Computed values

optB86b-vdW predicts that Sn2AsTe [R-3m] (remark: doubtful) has an average electron speed at the Fermi level of 6.762 10⁵ m/s.
MACE-MPA-0 (machine-learned potential) gives Ru2AlNi [Pmm2] a polycrystalline shear modulus in the Voigt-Reuss-Hill approximation of 80.73 GPa, an E_Hill of 212.1 GPa, a Poisson's ratio νH in the Hill approximation of 0.314, a longitudinal acoustic velocity (polycrystalline average) of 5.749 km s⁻¹, a transverse sound velocity vt of the polycrystalline aggregate of 2.996 km s⁻¹ and a Debye temperature (elastic) of 421.4 K.
OFR2 gives CuPt-ordered GaAs0.5P0.5 a calculated energy gap of 1.21 eV. When GaAs0.5P0.5 (alloy, F-43m) is measured, the band gap is 2.0 eV (300 K).
rigid-ion Morse (force field) gives ilmenite NiTiO3 [R-3] (+3% uniaxial strain along [1-100]) (remark: not the ground state) a lowest optical phonon frequency at Γ (imaginary shown as negative) of 147.8 cm-1.